First-principles data

crystal  space group  case  measured  method  remark  result
yttrium scandium indium nitride YScInN₃  P3m1  -  -  r2SCAN meta-GGA  -  me* 0.49 mₑ
Sn₂HfSiO₈  P2  -  -  SevenNet-0 (machine-learned potential)  -  G_Hill 83.33 GPa; Young's modulus (Voigt–Reuss–Hill average) 219.2 GPa; ν (Hill average) 0.315; isotropic aggregate VP 6.610 km s⁻¹; transverse sound velocity vt of the polycrystalline aggregate 3.432 km s⁻¹; elastic-constant Debye temperature TD 511.3 K
cubic K₂SiF₆  Fm-3m  under biaxial strain of +2% in the (001) plane  unstrained K2SiF6 (cubic, Fm-3m): highest zone-centre phonon 722 cm⁻¹ (powder, infrared and INS)  r2SCAN meta-GGA  without LO-TO splitting  highest-frequency Γ mode without LO–TO splitting 743 1/cm
cesium potassium tungsten fluoride CsKWF₆  P4₂/mmc  -  -  DFT-LDA  -  computed E_gap 0.00 eV
nickel oxide NiO₂  -  two-dimensional crystal, in-plane εxx = εyy = -1.5%  -  DFT (PBEsol)  -  average nearest-neighbour interatomic distance 1.850 Å; thickness between the outermost atoms 1.911 Å; shortest center-to-vertex distance in the Ni coordination polyhedron 1.850 Å; maximum first-shell bond length around nickel 1.850 Å
tantalum oxide Ta₂O₅  Cmmm  Cmmm symmetry prior to relaxation  Ta2O5 (Pmmm): volume 12.73 Å³/atom (diffraction)  DFT (PBE)  -  cell volume per atom 14.1 Å³/atom
beryllium carbide Be₂C  Fm-3m  -  -  GW (G0W0@PBEsol)  -  computed min. direct gap 5.303 eV
4H-SiC  -  P63mc (form 1) before relaxation  a = 3.08 Å (4H, may contain about 1 at% Al, X-ray diffraction), density 3.21 g/cm³ (mixed 4H and 6H, ceramic, sintered with 1.5 wt% C added, about 0.6 wt% O in powder)  DFT (PBE)  -  lattice constant a 3.094 Å; c-axis lattice parameter 10.13 Å; ρ 3.172 g/cm³; average nearest-neighbour interatomic distance 1.894 Å; min. NN distance for Si 1.893 Å
tetragonal BaTiO₃  P4mm  under biaxial strain of +1% in the (100) plane  unstrained BaTiO3 (tetragonal, P4mm): band gap 3.2 eV  GW (G0W0@PBE)  -  computed E_gap 3.37 eV
ordered In₀.₅Ga₀.₅Se  -  two-dimensional crystal, in-plane uniaxial ε = -1.6%, ⊥ shortest lattice translation  -  PET-OMat-S (machine-learned potential)  without LO-TO splitting  highest-frequency Γ mode without LO–TO splitting 255 1/cm
BiSbSe₂Te  R3m  -  -  revPBE  doubtful: it includes the strain energy of another functional's geometry  ΔEf -0.23 eV per atom
HfNi2Sb  P63/mmc  -  -  DFT (PBEsol)  -  lattice constant a 4.168 Å; c-axis lattice parameter 8.127 Å; ρ 11.34 g/cm³; average nearest-neighbour interatomic distance 2.561 Å
ordered CoGe₁.₇₅Si₀.₂₅  C2  -0.75% [100] uniaxial strain  -  DFT-LDA  -  N(E) within ~0.4 eV of EF 0.433 states/eV per atom
TiMoN2  Cc  -  -  DFT (PBEsol)  -  cell volume per atom 9.6 Å³/atom
Nb4Al3C6  P63/mmc  -  -  MACE-MPA-0 (machine-learned potential)  -  lowest zone-center optical phonon frequency (negative if imaginary) 40.95 1/cm
Lu  P6₃/mmc  -  -  r2SCAN meta-GGA  -  N(E) within ~0.2 eV of EF 1.653 states/eV per atom; average Fermi velocity 3.057 10⁵ m/s
SnGeSe4  P-3m1  +2% biaxial strain in the (0001) plane  -  r2SCAN+D3(BJ)  -  lattice constant a 3.787 Å; c-axis lattice parameter 12.11 Å; ρ 5.600 g/cm³; average nearest-neighbour interatomic distance 2.660 Å; shortest center-to-vertex distance in the Se coordination polyhedron 2.618 Å; maximum first-shell bond length around selenium 2.702 Å
Ga2TeSe  R3m  -3.6% biaxial strain in the (0001) plane, other dimensions held  -  r2SCAN+D3(BJ)  -  lowest zone-center optical phonon frequency (negative if imaginary) 56.61 1/cm
KLaHfSnO₆  F-43m  -  -  DFT (PBEsol)  -  lattice constant a 8.143 Å; ρ 7.026 g/cm³; average nearest-neighbour interatomic distance 2.199 Å
Ni2AgSn  Fm-3m  -3% uniaxial strain along [111]  -  MS2  -  N(E) within ~0.2 eV of EF 0.518 states/eV per atom; average Fermi velocity 6.710 10⁵ m/s
CuBO₂  P2₁/c  -  -  WC  doubtful: it includes the strain energy of another functional's geometry  ΔEf -1.53 eV per atom
hafnium tin selenide HfSnSe₄  Imma  -  -  DFT (PBE)  -  cell volume per atom 27.5 Å³/atom
ordered Zr₀.₇₅Hf₀.₂₅O₂  P4/mmm  -  -  DFT (PBE)  -  me* 0.85 mₑ
CuPt-type In₀.₅Ga₀.₅P  -  -3.6% biaxial strain in (10-10), no Poisson relaxation  -  DFT (PBE)  -  lowest zone-center optical phonon frequency (negative if imaginary) 54.39 1/cm
CdMgSSe  P3m1  -  -  PBE+D3(BJ)  -  cell volume per atom 25.3 Å³/atom
scandium indium aluminum nitride Sc₂InAlN₄  P2/m  -  -  GW (G0W0@PBE)  -  computed E_gap 2.54 eV
gamma-Si₃N₄  -  -  -  MS2  doubtful: it includes the strain energy of another functional's geometry  total energy with respect to the P63/m structure 107.5 meV/atom
WS3  P6/mmm  at 6 GPa  -  PW91  -  N(E) within ~0.4 eV of EF 0.530 states/eV per atom
Ti₃Co₃Ge₂Si  P-62m  -  -  SCAN  -  magnetic moment 0.16 μB/atom
TaAsCl  P-6m2  -  -  PBE+D3(BJ)  -  cell volume per atom 19.4 Å³/atom
tantalum germanide Ta₅Ge₃  I4/mcm  -  a = 6.599, c = 12.01 Å (α)  DFT (PBE)  -  lattice constant a 6.665 Å; c-axis lattice parameter 12.10 Å; ρ 13.87 g/cm³; average nearest-neighbour interatomic distance 2.649 Å; shortest center-to-vertex distance in the Ge coordination polyhedron 2.575 Å; maximum first-shell bond length around germanium 3.025 Å
HgCdSTe  R3m  -  -  PET-OMat-S (machine-learned potential)  -  B0 41 GPa